Computed values

LuNbO4 (P-4m2) (at 5 GPa) was studied in DFT (PBEsol) (remark: doubtful), where its cell length c equals 5.171 Å.
Ag2CuIn3Sn2 (Pm) was studied in DFT (r2SCAN) (remark: doubtful), where its cell length c equals 8.062 Å.
Ni6InAs (P4/mmm) (+1.2% (100) biaxial strain) was studied in DFT (PBEsol), where its cell length c equals 7.285 Å, its theoretical density equals 9.489 g cm⁻³, its mean nearest-neighbour distance equals 2.490 Å, its minimum first-shell distance around In equals 2.552 Å, its maximum first-shell bond length around indium equals 2.650 Å and its out-of-plane strain ε⊥ for the (100) orientation equals -1.484 %.
LiAg2H6 (P321) (+3% (10-10) biaxial strain) was studied in DFT (PBEsol), where its cell length c equals 4.451 Å, its theoretical density equals 4.561 g cm⁻³, its mean nearest-neighbour distance equals 1.828 Å, its minimum first-shell distance around H equals 1.800 Å, its maximum first-shell bond length around hydrogen equals 1.982 Å and its out-of-plane strain ε⊥ for the (10-10) orientation equals -1.869 %.
Within DFT (PBEsol), SrPt2As2 (P4/nmm) (-1.6% biaxial strain in the (100) plane) is found to have a cell length c of 9.812 Å, a theoretical density of 10.76 g cm⁻³, a mean nearest-neighbour distance of 2.636 Å, a minimum first-shell distance around As of 2.457 Å, a maximum first-shell bond length around arsenic of 2.592 Å and an out-of-plane strain ε⊥ for the (100) orientation of 2.156 %.
Within DFT (PBEsol), PtRu3 (R-3m) (-1.5% uniaxial strain parallel to [1-100]) is found to have a cell length c of 26.56 Å, a theoretical density of 15.14 g cm⁻³, a mean nearest-neighbour distance of 2.635 Å, a minimum first-shell distance around Pt of 2.657 Å, a maximum first-shell bond length around platinum of 2.767 Å and an average transverse strain of 0.380 %.
Within DFT (PBEsol), tetragonal PbTiO3 (P4mm) (-1% (110) biaxial strain) (remark: doubtful) is found to have a cell length c of 4.216 Å and a minimum first-shell distance around Ti of 1.770 Å. Experimentally, unstrained PbTiO3 (tetragonal perovskite, P4mm) has a = 3.899, c = 4.153 Å (298 K).
MgCo6Ge6 (P6/mmm) (+1% (10-10) biaxial strain) was studied in DFT (PBEsol), where its cell length c equals 7.700 Å, its theoretical density equals 8.097 g cm⁻³, its mean nearest-neighbour distance equals 2.434 Å, its minimum first-shell distance around Ge equals 2.398 Å, its maximum first-shell bond length around germanium equals 2.609 Å and its out-of-plane strain ε⊥ for the (10-10) orientation equals -0.625 %. When unstrained MgCo6Ge6 (P6/mmm) is measured, a = 5.071, c = 7.745 Å (diffraction).